Ba2RuTaO6 in Fm-3m by PBEsol => electronic density of states near the Fermi level (within about 0.2 eV) 0.347 states/eV per atom, spin polarisation of the electronic states near the Fermi level -78.41 %, largest single-site spin moment (m_max) 0.577 Bohr magnetons
Mg3ZnO4 in #221 by r²SCAN+rVV10 => polycrystalline shear modulus in the Voigt-Reuss-Hill approximation 121.3 GPa, Young's modulus (Voigt–Reuss–Hill average) 296.1 GPa, relative total energy (R-3m phase taken as zero) -2.96 meV per atom
Ba6GeSnO2 in P4/mmm by SevenNet-0 (machine-learned potential) => elastic constant C44 15.84 GPa, Poisson's ratio (Voigt–Reuss–Hill average) 0.314, polycrystalline longitudinal sound velocity 3.356 km/s, aggregate shear-wave velocity V_S 1.747 km/s, elastic-constant Debye temperature T_D 181.1 K
MgAl2O4 spinel, -1.5% biaxial strain in the (001) plane, other dimensions held by PBEsol (remark: without LO-TO splitting) => highest Γ-point phonon frequency 773 cm⁻¹; vs experimental value: unstrained MgAl2O4 (cubic spinel, Fd-3m): highest zone-centre phonon 768 cm⁻¹ (single crystal, confocal Raman)
CoNiSi in #194, on the lattice of PdNiSi by PBEsol => density of states at the Fermi level 0.711 states/eV per atom, spin polarisation of the electronic states near the Fermi level -28.63 %, largest single-site spin moment (m_max) 0.357 Bohr magnetons
InGa2N3 in #156, -1.2% uniaxial strain along [1-100] by PBEsol => harmonic average of the effective mass of holes over crystal directions 0.203 m0, strain-induced change in total energy 1.273 meV per atom, uniaxial stress σ (positive in tension) -2.558 GPa
SnCuO2, free-standing 2D crystal by PBE => unit cell dimension a 3.844 Å, ⟨d_NN⟩ 2.031 Å, distance between the outermost atomic planes 1.546 Å, shortest center-to-vertex distance in the O coordination polyhedron 1.957 Å, largest O–ligand distance in the first coordination shell 1.957 Å
Sn4C3Ge in #156 by LAK (remark: doubtful: it includes the strain energy of another functional's geometry) => formation energy from the elements 0.79 eV/atom
Mg2PCl in #187 by PBE+D4 => bulk modulus 48 GPa
Be4TeSe3 in P-43m by HSE06@PBE => calculated bandgap 2.82 eV
Zr2O3S in #25, -1% biaxial strain in the (001) plane by PBE => unit cell dimension a 3.917 Å, unit-cell parameter b 7.173 Å, c-axis length 7.191 Å, mass per unit volume 4.315 g/cc, ⟨d_NN⟩ 2.095 Å, shortest center-to-vertex distance in the S coordination polyhedron 2.573 Å
Mg10TlGa in #5, -4.5% biaxial strain in the (001) plane by PBE+D3 => electronic density of states near the Fermi level (within about 0.4 eV) 0.387 states/eV per atom
CdIn4As4Te in #160 by PBE => lowest optical-branch frequency at the BZ center (negative for an imaginary mode) 25.16 cm⁻¹
Ga4C in #221 by MS2 => electronic density of states near the Fermi level (within about 0.2 eV) 0.439 states/eV per atom, relative total energy (P-43m phase taken as zero) 149.6 meV per atom
Zr2Ag in #69 by PBE => unit cell dimension a 4.601 Å, unit-cell parameter b 4.608 Å, c-axis length 12.11 Å, mass per unit volume 7.512 g/cc, ⟨d_NN⟩ 3.033 Å
AlB5N6 in Amm2, at 4 GPa by GFN1-xTB (tight binding) => calculated bandgap 0.61 eV